Computed values

At the HSE06 level, CaGa2O4 in Pna21 shows a unit cell dimension a of 10.334 Å, a unit-cell edge length b of 7.781 Å and a lattice parameter c of 9.173 Å. Experimentally, it has a = 10.189, b = 7.725, c = 9.032 Å (diffraction, on the paper's own axes).
According to PBE+U, thortveitite-type Mn₂P₂O₇ has a unit cell dimension a of 6.746 Å, a unit-cell edge length b of 8.726 Å, a lattice parameter c of 4.609 Å and a lattice angle β of 102.89 deg. When it is measured, a = 6.62, b = 8.578, c = 4.538 Å (powder, 296 K, X-ray diffraction, on the paper's own axes).
According to r2SCAN+D3, rocksalt SrSe in Fm3̄m has a unit cell dimension a of 6.237 Å. Measurements on it find a = 6.246 Å (rock salt).
According to r2SCAN+D4, CsCl-type AgLa has a unit cell dimension a of 3.801 Å. Experiment gives it a = 3.78 Å (CsCl type, 298 K).
According to optB88-vdW, FeNbSb half-Heusler has a unit cell dimension a of 5.956 Å. Measurements on it find a = 5.95 Å (half-Heusler).
At the HSE06 level, Al₃SrLiN₄ in P1̄ shows a unit cell dimension a of 5.828 Å, a unit-cell edge length b of 7.460 Å, a lattice parameter c of 9.901 Å, a unit cell angle ∠(b, c) of 83.62 deg, a lattice angle β of 76.82 deg and a γ of 79.59 deg.
At the optB88-vdW level, Rh2O3 in R-3c shows a unit cell dimension a of 5.182 Å and a lattice parameter c of 13.943 Å. Measurements on it find a = 5.11, c = 13.83 Å (D5_1 type (corundum)).
According to rVV10, NbBr₅ in P1̄ has a unit cell dimension a of 6.491 Å, a unit-cell edge length b of 7.073 Å, a lattice parameter c of 9.659 Å, a unit cell angle ∠(b, c) of 108.64 deg, a lattice angle β of 90.82 deg and a γ of 116.32 deg.
According to rev-vdW-DF2, GaZr₂ in I4/mcm has a unit cell dimension a of 6.672 Å and a lattice parameter c of 5.417 Å. Experimentally, it has a = 6.708, c = 5.437 Å (diffraction).
At the rev-vdW-DF2 level, sillenite Bi₁₂SiO₂₀ shows a unit cell dimension a of 10.146 Å. In experiments on it, a = 10.104 Å (cubic, 296 K).
According to r2SCAN+D4, chalcopyrite CdGeAs₂ in I4̄2d has a unit cell dimension a of 5.959 Å and a lattice parameter c of 11.252 Å. Measurements on it find a = 5.943, c = 11.217 Å (tetragonal).
According to PBE, Tl3TaS4 in I-43m has a unit cell dimension a of 7.843 Å. Experimentally, Tl3TaS4 (I-43m) has a = 7.67 Å (diffraction).
At the LDA level, α-Al2O3 in R-3c shows a unit cell dimension a of 4.729 Å and a lattice parameter c of 12.892 Å. Experimentally, it has a = 4.758, c = 12.991 Å (α).
According to PBEsol, Cd3As2 in I41/acd has a unit cell dimension a of 12.599 Å and a lattice parameter c of 25.439 Å. As measured, Cd3As2 (I41/acd) has a = 12.653, c = 25.458 Å (centered tetragonal, single crystal, X-ray diffraction).
At the B3LYP level, alpha-V2O5 in Pmmn shows a unit cell dimension a of 3.569 Å, a unit-cell edge length b of 11.388 Å and a lattice parameter c of 5.048 Å. In experiments on V2O5 (Pmmn), a = 3.571, b = 11.544, c = 4.383 Å (diffraction, on the paper's own axes).
According to LDA, PrH₂ in Fm3̄m has a unit cell dimension a of 5.463 Å. Experimentally, it has a = 5.517 Å (diffraction).
At the PBEsol level, AlCaSiN₃ in Cc shows a unit cell dimension a of 9.861 Å, a unit-cell edge length b of 5.651 Å, a lattice parameter c of 5.032 Å and a lattice angle β of 90.13 deg.
At the PBEsol level, LiCsSO₄ in Pnma shows a unit cell dimension a of 8.667 Å, a unit-cell edge length b of 5.447 Å and a lattice parameter c of 9.566 Å. When it is measured, a = 8.809, b = 5.449, c = 9.444 Å (diffraction, on the paper's own axes).
At the r2SCAN0 level, bismoclite (BiOCl) shows a unit cell dimension a of 3.866 Å and a lattice parameter c of 7.579 Å. Measurements on BiOCl (P4/nmm) find a = 3.891, c = 7.369 Å (PbFCl type, 299 K).
At the BEEF-vdW level, ZnAl2O4 spinel in Fd-3m shows a unit cell dimension a of 8.187 Å. When it is measured, a = 8.085 Å (gahnite, spinel, 299 K, X-ray diffraction).
At the r2SCAN0 level, ZnB12O14(OH)10 in P21/c shows a unit cell dimension a of 11.493 Å, a unit-cell edge length b of 8.538 Å, a lattice parameter c of 8.624 Å and a lattice angle β of 102.48 deg.
According to BLYP, In₄Se₃ in Pnnm (remark: it relaxed far from the starting structure) has a unit cell dimension a of 13.039 Å, a unit-cell edge length b of 17.144 Å and a lattice parameter c of 4.245 Å. Measurements on it find a = 15.297, b = 12.308, c = 4.081 Å (orthorhombic layered, X-ray diffraction, on the paper's own axes).
According to PBE+D3, double perovskite NbAlCa₂O₆ has a unit cell dimension a of 5.360 Å, a unit-cell edge length b of 5.435 Å, a lattice parameter c of 9.301 Å and a lattice angle β of 125.05 deg. In the lab, NbAlCa2O6 (P21/c) shows a = 5.374, b = 5.414 Å (X-ray powder diffraction, on the paper's own axes).
At the r2SCAN+rVV10 level, trigonal Bi₂Mg₃ shows a unit cell dimension a of 4.647 Å and a lattice parameter c of 7.373 Å. Experimentally, it has a = 4.675, c = 7.39 Å (hexagonal).